1. HfZrTi2O8 (C222), +1% biaxial strain in the (100) plane: r²SCAN volume per atom 13 Å3/atom
2. Al3Ga3WO12 (No. 146), pressure: 9 GPa: LDA volume per atom 9 Å3/atom
3. InGa2As3 (No. 119), +1.2% biaxial strain parallel to (001): PBE+D3(BJ) volume per atom 25 Å3/atom
4. AlCu (No. 187), +0.8% biaxial strain parallel to (0001): LDA volume per atom 13 Å3/atom [expt.: unstrained AlCu (C2/m): volume = 14.03 Å³/atom (diffraction)]
5. Sn2Si3CGe4 (No. 160), +1.5% biaxial strain parallel to (0001): PET-OMAD-S (machine-learned potential) volume per atom 22 Å3/atom
6. NiCu (No. 12): PBE volume per atom 11 Å3/atom
7. NbWC (P3m1), +1% uniaxial strain along [11-20]: PBEsol volume per atom 13 Å3/atom
8. Pt3PdSi4 (No. 26), -1.5% strain applied along the [100] axis: SevenNet-l3i5 (machine-learned potential) volume per atom 15 Å3/atom